At the GGA-PBE level, tetragonal ZnMgO₂ [P4/mmm] (-2.4% strain applied along the [110] axis) shows an E_strain of 3.410 meV/atom and a uniaxial stress σ (positive in tension) of -4.639 GPa.
At the GGA-PBEsol level, rhombohedral Rb₂TeCl₃Br₃ [R3m] (+3% strain applied along the [112̄0] axis) shows a cell parameter along the c axis of 17.94 angstrom, a calculated density of 3.655 g/cm3, an average nearest-neighbor distance of 2.845 angstrom, a shortest Cl–neighbor distance in the first coordination shell of 2.541 angstrom, a longest Cl bond length in the first coordination shell of 2.546 angstrom and a strain averaged over the two transverse directions of -0.781 %.
At the PW91 level, Ni3Ag3Sn2 [Pmm2] (remark: doubtful: it includes the strain energy of another functional's geometry) shows an E_form of 0.12 eV/atom.
At the GGA-PBE level, rhombohedral AuCoSi₂As₂ [R3m] shows a V/N of 17.2 Å³ per atom.
At the GGA-PBEsol level, monoclinic Ti₂NbMoO₈ [C2/m] (under 2 GPa) shows a magnetization M of 0.14 μB per atom.
At the HSE06+D3(BJ) level, trigonal KCsBr₂ [P3̄m1] (under biaxial strain of +0.75% in the (0001) plane) shows a computed direct band gap of 5.548 eV.
At the PBE+D3(BJ) level, W2MoReSe8 [P3m1] (+2% uniaxial strain along [1-100]) shows a magnetization M of 0.04 μB per atom.
According to r²SCAN, a 2D sheet of CoFeO₄ (+4% in-plane biaxial strain) has a magnetization M of 0.50 μB per atom.
According to LDA, trigonal AlGaNP [P3m1] (remark: doubtful) has a shear modulus (VRH average) of 59.60 GPa, a Young's modulus (Voigt–Reuss–Hill average) of 153.7 GPa, a C11 of 197.3 GPa, a C12 of 91.38 GPa, a C13 of 67.88 GPa and a C33 of 249.1 GPa.
At the PET-OMAD-S+D3(BJ) (machine-learned potential) level, ScSbSeTe2 [P21/m] (-1.5% biaxial strain in the (001) plane) shows an E_strain of 2.735 meV/atom and a half-trace of the in-plane stress tensor (compression negative) of -1.104 GPa.
At the PET-OMat-S (machine-learned potential) level, monoclinic GaIn₇As₆Sb₂ [Pm] (remark: without LO-TO splitting) shows a top zone-centre optical mode of 222 cm^-1.
According to PET-MAD-S 1.6+D3(BJ) (machine-learned potential), ZrTiO4 [Cmmm] (-1.5% uniaxial strain along [001]) has a lowest optical phonon frequency at Γ (imaginary shown as negative) of -160.7 cm^-1.
At the PBE+U level, tetragonal Fe₂Na₂CsF₇ [I4/mmm] shows a magnetization M of 0.00 μB per atom.
According to PET-OMAD-S (machine-learned potential), AlPO₄ tridymite [P6₃mc] (under biaxial strain of -1.2% in the (0001) plane) has a V/N of 17.6 Å³ per atom. In the lab, unstrained AlPO4 (P3121) shows a volume of 12.86 Å³/atom (diffraction).
At the HSE level, rhombohedral Hf₂SrBaO₆ [R3m] shows a computed E_g of 5.23 eV.
At the GGA-PBE level, orthorhombic NbTaLi₂O₆ [Pmm2] (remark: doubtful) shows a harmonic average of the effective mass of holes over crystal directions of 1.533 m₀.
At the SevenNet-0 (machine-learned potential) level, rhombohedral AlNiY₂O₆ [R3̄] (under biaxial strain of -1% in the (0001) plane) shows an E_strain of 1.801 meV/atom and a half-trace of the in-plane stress tensor (compression negative) of -2.660 GPa.
At the GGA-PBEsol level, trigonal GaInAl₂O₆ [P3̄m1] shows a harmonic average of the effective mass of holes over crystal directions of 1.524 m₀.
At the r²SCAN level, cubic AlFe₃ [Fm3̄m] (remark: without LO-TO splitting) shows a top zone-centre optical mode of 355 cm^-1.
At the HSE06+D3(BJ) level, monoclinic AlGa₂NAs₂ [Pm] shows a computed E_g of 0.23 eV.
At the r²SCAN level, orthorhombic CrWGe₂Si₂ [Amm2] (under biaxial strain of -1% in the (100) plane) shows a V/N of 13.3 Å³ per atom.
At the SevenNet-l3i5 (machine-learned potential) level, rhombohedral BiTlSe₂ [R3̄m] (under biaxial strain of +1% in the (0001) plane) shows an E_strain of 0.900 meV/atom and a half-trace of the in-plane stress tensor (compression negative) of 0.470 GPa.
According to LDA, A15 SnTa₃ has an average DOS within approximately ±0.2 eV of the Fermi level of 1.241 states/eV per atom.
According to PBE0@PBE, cubic In₂CdO₄ [Fd3̄m] (constrained to the CdGa₂O₄ lattice) has a computed E_g of 3.91 eV.
At the GGA-PBE level, Sr2MgReS6 [Fm-3m] shows a calculated density of 4.298 g/cm3, an average nearest-neighbor distance of 2.574 angstrom, a lattice parameter a of 9.631 angstrom and an average distance from the S site to its 2 nearest neighbors of 2.408 angstrom.
According to revTPSS, hexagonal Mg₂PBr [P6̄m2] has an E_form of -0.78 eV/atom.
At the AM05 level, tetragonal MoWO₆ [P4/mmm] (remark: doubtful) shows an average DOS within approximately ±0.2 eV of the Fermi level of 0.122 states/eV per atom.
At the LDA level, monoclinic Ba₂SiN₂Cl₂ [C2/m] shows an E_form of -1.79 eV/atom.
At the HSE level, MnGeO₃ ilmenite (under 20 GPa) shows a computed direct band gap of 4.003 eV and a maximum local spin moment of 4.525 μB. As measured, MnGeO3 (R-3) at ambient pressure has an ordered moment of 4.6 μB (for Mn, 4.2 K, time-of-flight neutron powder diffraction).
According to r²SCAN, a 2D sheet of Sb₂STe₂ (+1.2% in-plane biaxial strain) (remark: doubtful) has a harmonic average of the effective mass of holes over crystal directions of 3.732 m₀.
According to LDA, tetragonal Ni₂Fe₃Mn₃ [P4mm] has a magnetization M of 0.60 μB per atom.
According to HSE06@PBE, CaMgF4 [Cmmm] (+3.6% uniaxial strain along [100], other dimensions held) has a computed E_g of 8.69 eV.